Calculated properties

CdGeS2 in #140, +2.4% biaxial strain in the (001) plane by rev-vdW-DF2 -> unit-cell parameter a 8.609 Å, cell parameter along the c axis 5.855 Å, density 3.814 g/cm^3, mean NN distance 2.445 Å, shortest bond length from Ge to its first coordination sphere 2.285 Å, maximum first-shell bond length around germanium 2.285 Å
SnHgSTe in #160 by DFT (PBE) -> average volume per atom 36.5 Å3/atom
TiVO4 in #7, +0.75% biaxial strain in the (001) plane by DFT-LDA -> DOS near EF (about ±0.4 eV) 0.373 states/eV per atom, DOS spin polarization near EF 75.37 %, maximum local spin moment 0.882 Bohr magnetons
CrAsO4 in #63 by r2SCAN meta-GGA (remark: not the ground state) -> hole effective mass (harmonic mean over directions) 2.158 m₀, maximum local spin moment 2.854 Bohr magnetons
CdSnO2 in #99 by rVV10 -> calculated minimum direct band gap 1.205 eV
InAlO3 in P63/mmc by DFT (PBEsol) -> bulk modulus B 197 GPa
NbZr2O6 in #164 by DFT-LDA (remark: doubtful: the average over energy may be far from the value at the Fermi level itself, and can even change the other way) -> DOS near EF (about ±0.2 eV) 0.737 states/eV per atom
Ba2NdSbO6 in #148 by r2SCAN+D3(BJ) (remark: 4f moments left out) -> maximum local spin moment 0.000 Bohr magnetons
Li2ClBr in R-3m by DFT (PBE) -> static dielectric constant ε0 17.1
LaScO3 in #156 by GW (G0W0 from PBE) -> calculated energy band gap 5.35 eV; vs measured: LaScO3 (Pnma): band gap = 6.0 eV (onset of optical conductivity)
Ni2GeSi in Pmn21 by DFT (PBE) -> average volume per atom 13.0 Å3/atom
wurtzite HgTe in P63mc by Stillinger-Weber (force field) -> Voigt–Reuss–Hill shear modulus 14.44 GPa, polycrystalline Young's modulus (Hill) 38.89 GPa, single-crystal elastic constant C11 62.67 GPa, single-crystal elastic constant C12 33.64 GPa, single-crystal elastic constant C13 30.60 GPa, single-crystal elastic constant C33 65.70 GPa; vs measured: HgTe (F-43m): shear modulus = 14.7 GPa, Young's modulus = 39.4 GPa (290 K, Hill average from single-crystal stiffnesses)
rhombohedral LaFeO3 in R-3c, spins ferromagnetic by SCAN (remark: doubtful) -> formation energy from the elements -2.81 eV per atom; vs measured: LaFeO3 (Pnma): formation enthalpy = -1351 kJ/mol, or -2.801 eV/atom (compiled experimental thermochemistry)
C11b TaNi2, +2.25% biaxial strain in the (100) plane by EAM (force field) -> minimum optical phonon frequency ω_min at the Γ point (imaginary modes negative) 156.3 cm-1
VFe2Sn in #225 by DFT (PBEsol) (remark: not the ground state) -> average volume per atom 12.8 Å3/atom; vs measured: volume = 13.23 Å³/atom (diffraction)
GeBiSbTe4 in #8 by rev-vdW-DF2 -> unit-cell parameter a 27.75 Å, lattice parameter b 4.319 Å, cell parameter along the c axis 7.486 Å, density 6.793 g/cm^3, mean NN distance 2.993 Å, angle between the a and c axes of the conventional cell 95.17 °